- V-Ag-In compound VAg6In (space group P4/mmm): DFT-PBEsol (remark: not the ground state) v_t (polycrystal) 1.785 km s⁻¹, θ_D from elastic constants 232.6 K
- Zr-Mn-Ni compound ZrMnNi6 (space group P4/mmm): DFT-r2SCAN v_t (polycrystal) 3.199 km s⁻¹, θ_D from elastic constants 463.6 K
- Ta-Mn-Co compound Ta5Mn4Co (space group P4/mmm): DFT-r2SCAN v_t (polycrystal) 2.939 km s⁻¹, θ_D from elastic constants 403.2 K
- Cr-Cu-Ni compound Cr2Cu5Ni (space group I4/mmm): DFT-PBEsol v_t (polycrystal) 2.683 km s⁻¹, θ_D from elastic constants 392.2 K
- Fe-Co-Al compound FeCoAl2 (space group I41/amd): EAM (force field) v_t (polycrystal) 2.665 km s⁻¹, θ_D from elastic constants 377.9 K
- Zr-V-Co-Cu compound Zr2VCo2Cu (space group P1): PET-OMat-S (machine-learned potential) v_t (polycrystal) 2.825 km s⁻¹, θ_D from elastic constants 384.1 K
- copper indium telluride CuInTe2 (space group R3m): DFT-r2SCAN v_t (polycrystal) 1.792 km s⁻¹, θ_D from elastic constants 191.8 K [lab value: CuInTe2 (I-42d): transverse speed of sound = 1.853 km/s (polycrystal, 295 K, ultrasonic pulse-echo); CuInTe2 (chalcopyrite, I-42d): Debye temperature = 195 K]
- Cd2Hg2SeTe3 (space group P1): PET-OMat-S (machine-learned potential) v_t (polycrystal) 1.426 km s⁻¹, θ_D from elastic constants 145.6 K